MACE-MPA-0 (machine-learned potential) gives ZrCu2Cd (space group Fm-3m) a Hill shear modulus of 50.45 GPa, a VRH Young's modulus of 131.7 GPa, an elastic tensor component C11 of 150.3 GPa, an elastic tensor component C12 of 94.12 GPa, an elastic tensor component C44 of 74.66 GPa and a VRH Poisson's ratio of 0.305.
PET-OMat-S+D3(BJ) (machine-learned potential) gives Co4GeSi3 (space group R3) a mean atomic volume of 10.9 Å³/atom.
vdW-DF-cx gives Ba2TiTaO6 (space group P4/mmm) a DOS within ~0.2 eV of EF of 0.213 states/eV per atom.
r²SCAN predicts that CaGaGeH (space group P3m1) (+2% biaxial strain in the (0001) plane, other dimensions held) has a me* of 0.22 m0.
r²SCAN predicts that Zr2CSn MAX phase (space group P63/mmc) (-1.5% biaxial strain in the (0001) plane) has a DOS within ~0.2 eV of EF of 0.389 states/eV per atom, an energy difference ΔE with respect to the unstrained lattice of 6.263 meV per atom and a mean in-plane normal stress in the tension-positive convention of -3.610 GPa.
PET-MAD-S 1.6 (machine-learned potential) predicts that Sn7Ge3Si6 (space group Pm) (-1.5% biaxial strain in the (010) plane) has an energy difference ΔE with respect to the unstrained lattice of 4.416 meV per atom and a mean in-plane normal stress in the tension-positive convention of -1.758 GPa.
CHGNet 0.3.0 (machine-learned potential) gives CaTa2O6 (calcium metatantalate) (space group P4_2/mnm) (+0.8% biaxial strain in the (100) plane) a mean atomic volume of 13.0 Å³/atom. Experimentally, unstrained CaTa2O6 (Pnma) has a volume of 12.41 Å³/atom (diffraction).
PBE predicts that α-sodium metaaluminate (+0.5% uniaxial strain along [1-100]) has a static εr of 8.9.